r²SCAN gives HoAs (space group Fm-3m) a bulk modulus of 85 GPa.

QSGW with the vertex predicts that CsSc5Se8 (space group C2/m) has a quasiparticle band gap from QSGW including vertex corrections of 2.50 eV and an Eg^dir (QSGW + vertex) of 2.66 eV.

When Sr2Si (Pnma) is measured, the volume is 33.35 Å³/atom (diffraction). r2SCAN+rVV10 gives orthorhombic Sr2Si an average volume per atom of 32.9 A^3/atom.

diffusion Monte Carlo on cohesion (with LDA's fixed nodes) predicts that chalcopyrite MgSiP2 (space group I-42d) has a DMC atomization energy per atom of 3.75 eV atom⁻¹.